Simulation summary

GGA-PBE predicts that TmVO4 (I41/amd) (-2% uniaxial strain along [110]) has a cell volume per atom of 13.4 Å³ per atom. Measurements on unstrained TmVO4 (I41/amd) find a volume of 12.66 Å³/atom (diffraction). GGA-PBE predicts that Ag₂SiO₃ (Cmcm, #63) (remark: without LO-TO splitting) has a highest phonon wavenumber at q = 0 (without LO–TO splitting) of 1039 cm-1. GGA-PBE predicts that HoCoPdSn₃ (Pbcm, #57) has an enthalpy of formation of -0.46 eV atom⁻¹. SevenNet-0 (machine-learned potential) predicts that ScAgOS (I-4m2) has an enthalpy of formation of -1.42 eV atom⁻¹. GGA-PBE gives MoW₃Si₈ (C2/m, #12) an electronic density of states near the Fermi level (within about 0.4 eV) of 0.135 states/eV per atom. GGA-PBEsol predicts that Li2NbBiO6 (R3) (-1.6% uniaxial strain along [1-100]) (remark: doubtful) has a hole effective mass mh* harmonically averaged over directions of 1.785 m0. GGA-PBEsol gives CaZn₂O₃ (C2, #5) an average electron effective mass of 0.30 m0. r²SCAN predicts that K₂TiMoO₆ (P4/mmm, #123) (using the K₂ZrMoO₆ cell parameters) has an average nearest-neighbor distance of 2.139 Å and a mean bond length between the Ti site and its 6 nearest neighbours of 2.076 Å. SevenNet-0 (machine-learned potential) predicts that ScInSi₂O₇ (C2/c, #15) has an arithmetic mean of the Voigt and Reuss shear moduli of 61.70 GPa, a Hill-averaged Young's modulus of 162.8 GPa, a max. Γ phonon freq. (computed cell) of 1114 cm-1, a relative energy E_rel (reference: C2 ordering) of -2.613 meV/atom, a νH of 0.319 and a polycrystalline longitudinal elastic wave velocity vl of 7.543 km/s. MACE-MPA-0 (machine-learned potential) predicts that InGaAsSb (R3m, #160) ((0001) biaxial strain, ε = +3.6%) (remark: without LO-TO splitting) has a highest phonon wavenumber at q = 0 (without LO–TO splitting) of 196 cm-1. PBE+D3(BJ) predicts that Se (P3₁21, #152) (+4.5% equibiaxial strain in (0001), other strain components zero) (remark: doubtful) has a static dielectric constant ε0 of 17.1. Experimentally, unstrained Se (trigonal, P3121) has a static permittivity of 8.5. PBE+D3(BJ) predicts that TiSnTaS₆ (P3m1, #156) ((0001) biaxial strain, ε = -1%) has an electronic density of states near the Fermi level (within about 0.2 eV) of 0.255 states/eV per atom, an E_strain of 2.630 meV/atom and a mean in-plane stress σ∥ (positive = tensile) of -1.914 GPa. GGA-PBEsol gives CoPd₃Ni₂Si₃ (I4̄m2, #119) (pressure: 6 GPa) a cell volume per atom of 13.6 Å³ per atom. GW (G0W0@PBE) gives SiGe (P3m1) (at 2 GPa) a calculated Eg of 0.84 eV. In experiments on Si0.5Ge0.5 (alloy, amorphous), the optical gap is 1.45 eV (film, hydrogenated a-Si,Ge:H, about 50 at.% Ge, glow discharge, Tauc plot). GFN1-xTB (tight binding) predicts that Ti₃MoS₇Se (P3m1, #156) (+3.6% axial strain along [112̄0] at fixed cross-section) (remark: doubtful: it relaxed to a cell whose proportions differ from the given one's by over 8%) has an electronic density of states near the Fermi level (within about 0.4 eV) of 0.706 states/eV per atom, an E_strain of 7.105 meV/atom and a stress along the uniaxial loading direction (positive for tension) of 4.048 GPa. SevenNet-0 (machine-learned potential) predicts that CaSrTi₂O₆ (Fm3̄m, #225) has an arithmetic mean of the Voigt and Reuss shear moduli of 98.99 GPa, a Hill-averaged Young's modulus of 249.1 GPa, an elastic stiffness constant C11 of 313.0 GPa, an elastic stiffness constant C12 of 101.3 GPa, an elastic stiffness constant C44 of 94.66 GPa and a νH of 0.258. GGA-PBEsol gives Ca6ZrO8 (Fm-3m) a static dielectric constant ε0 of 13.8. PBE+U gives Sr₄CuCrO₆ (Cmcm, #63) a largest atomic spin magnetic moment of 3.170 μ_B. r2SCAN+rVV10 predicts that SnMoS2Se2 (P3m1) (+1.5% biaxial strain in the (0001) plane, other dimensions held) has an electronic density of states near the Fermi level (within about 0.4 eV) of 0.170 states/eV per atom, an E_strain of 5.646 meV/atom and a mean in-plane stress σ∥ (positive = tensile) of 2.792 GPa. GGA-PBEsol gives W₃Mo₅N₈ (Cm, #8) ((001) biaxial strain, ε = -2%) a maximum distance from W to its first-shell neighbors of 2.181 Å and an out-of-plane strain normal to (001) of 1.230 %. BLYP predicts that δ-NbN (remark: doubtful) has an average band velocity magnitude at EF of 7.505 10⁵ m/s. GGA-PBEsol gives YMn₃V₃Ge₆ (P6mm, #183) a mass density of 7.427 g/cc, an average nearest-neighbor distance of 2.534 Å, a unit-cell edge length a of 5.153 Å, a length of lattice vector c of 8.190 Å and a mean bond length between the V site and its 10 nearest neighbours of 2.600 Å. vdW-DF2 gives Mo4S5Se3 (Cm) (-3.6% biaxial strain in the (100) plane) (remark: doubtful) an average electron effective mass of 0.69 m0. GGA-PBEsol predicts that BaFe₂PbO₆ (P4/mmm, #123) ((001) biaxial strain, ε = -2.4%) has a unit-cell edge length a of 3.773 Å, a length of lattice vector c of 7.869 Å, a mass density of 8.186 g/cc, an average nearest-neighbor distance of 2.059 Å, a minimum distance from Ba to its nearest neighbors of 2.668 Å and a maximum distance from Ba to its first-shell neighbors of 2.755 Å.